When a two-dimensional (2D) nanosheet of trigonal GaInS₂ (space group No. 156) (4 ML) is calculated with DFT-r2SCAN (remark: doubtful), the VBM depth below vacuum is 6.53 eV.

We ran DFT (LDA) on a two-dimensional (2D) nanosheet of orthorhombic GeS (space group No. 62) (1 monolayer) and found that its electron affinity is 3.52 eV. Experiment gives GeS (Pnma) an electron affinity of 4.11 eV (photoemission ionisation energy minus band gap).

When a sheet of HfSTe (space group P3m1) (4 layers) is calculated with rev-vdW-DF2, the electronic density of states near the Fermi level (within about 0.2 eV) is 0.134 states/eV per atom.

When Zn2SeTe (space group P3m1) is calculated with DFT-r2SCAN, the volume per atom is 25.6 Å^3/atom.

We ran MACE-MPA-0 (machine-learned potential) on HfGeZrTiO8 (space group P2) and found that its G_Hill is 45.86 GPa, its Young's modulus E in the Hill approximation is 126.1 GPa, its ω_max(Γ) of the simulation cell is 771.1 cm^-1, its isotropic Poisson ratio (VRH) is 0.375, its vL (polycrystal) is 6.425 km/s and its shear sound speed (polycrystalline) is 2.873 km/s.

When a two-dimensional (2D) nanosheet of 2H-WSSe (2 ML) is calculated with rev-vdW-DF2, the calculated lowest direct band-gap energy E_dir is 1.189 eV. In experiments on WSSe (alloy, P63/mmc), the optical gap is 1.77 eV (1 layer, micro-photoluminescence peak).

We ran PBE+D3(BJ) on trigonal Ga₆In₆S₆TeSe₅ (space group No. 157) and found that its hole eff. mass (directional harmonic avg.) is 0.305 mₑ and its mixing energy relative to InGaSSe and InGaSTe in the P6̄m2 structure is 0.376 meV per atom.

We ran PET-MAD-S 1.6 (machine-learned potential) on vacancy-ordered double perovskite TiCs₂Cl₆ and found that its volume per atom is 30.4 Å^3/atom. When it is measured, the volume is 29.64 Å³/atom (diffraction).

When neutral V_Si in β-Si₃N₄ (space group No. 176) (supercell of 28 atoms, under nitrogen-rich conditions) is calculated with DFT-PBEsol (remark: doubtful: it includes the strain energy of another functional's geometry), the defect formation energy is 8.67 eV.

When rock-salt TiC (space group Fm-3m) is calculated with MEAM (force field), the volume per atom is 10.8 Å^3/atom. Measurements on TiC (Fm-3m) find a volume of 10.13 Å³/atom (diffraction).

We ran DFT (LDA) on neutral Asᵢ in lautite (CuAsS) (space group No. 62) (24-site supercell) (remark: doubtful) and found that its electronic density of states near the Fermi level (within about 0.4 eV) is 0.193 states/eV per atom.

We ran DFT-PBE on neutral V_Co in tetragonal ZrCo₂Si₂ (space group No. 139) (25-site supercell) and found that its electronic density of states near the Fermi level (within about 0.4 eV) is 0.581 states/eV per atom.

When the (110) surface of tetragonal SiS2 (space group I-42d) (9.5 Å film) is calculated with DFT-PBEsol (remark: doubtful: it includes the strain energy of another functional's geometry), the specific surface energy is 0.79 J m-2.

When tetragonal zircon VBiO₄ (space group No. 141) is calculated with DFT-PBEsol, the static k value is 35.3. As measured, VBiO4 (C2/c) has a static permittivity of 68 (ceramic, microwave frequency).

When the (110) surface plane of zinc-blende BiTl (d_slab = 19.4 Å) is calculated with rVV10, the calculated bandgap is 0.00 eV.

When a (10-10) film of CdTe (about 12 Å thick) is calculated with PBEsol+D3(BJ), the VBM depth below vacuum is 5.36 eV.

We ran DFT-PBE on orthorhombic Al₃Ga₂AsSb₄ (space group No. 44) (remark: doubtful) and found that its conduction-band effective mass is 0.15 mₑ.

When Nb substituting for W in a sheet of WSe2 (8.33% Nb) is calculated with DFT-r2SCAN, the out-of-plane distance between the outermost atoms is 3.358 Å, the average of the 6 shortest interatomic distances from the doping site is 2.579 Å and the change in the in-plane area per atom is 0.555 %.

We ran DFT-PBE on a sheet of Ga2TeS (remark: doubtful) and found that its electron affinity is 3.98 eV.

We ran r2SCAN+D3(BJ) on a neutral Sb vacancy (site 2 of 3) in BiSb3Te6 (space group Cm) (30-atom cell) and found that its average outward displacement of the defect's nearest neighbors is -0.007 Å and its maximum atomic displacement in the host lattice is 0.122 Å.

We ran DFT-PBEsol on neutral V_C (site 3 of 3) in rhombohedral Ta₄C₃ (space group No. 160) (supercell of 28 atoms, under carbon-rich conditions) and found that its defect formation energy is 0.81 eV.

We ran DFT-r2SCAN on neutral Mg_Si in chalcopyrite MgSiAs₂ (32-site supercell) (remark: doubtful: the moment doesn't fit the electron count, so bands are partly filled on this k-mesh) and found that its net spin magnetization integrated over the cell is 1.849 Bohr magnetons and its largest local magnetic moment (spin contribution) is 0.130 Bohr magnetons.

We ran HSE06@PBE on neutral V_Te (site 4 of 5) in trigonal Zn₆SeTe₅ (space group No. 156) (36-site supercell) and found that its calculated largest energy gap near the Fermi level is 1.467 eV and its calculated E_LUMO − E_HOMO is 1.467 eV.

When the (001) surface plane of FeB-type HfSi (space group No. 62) (d_slab = 10.4 Å) is calculated with PET-OMAD-S (machine-learned potential), the specific surface energy is 2.33 J m-2.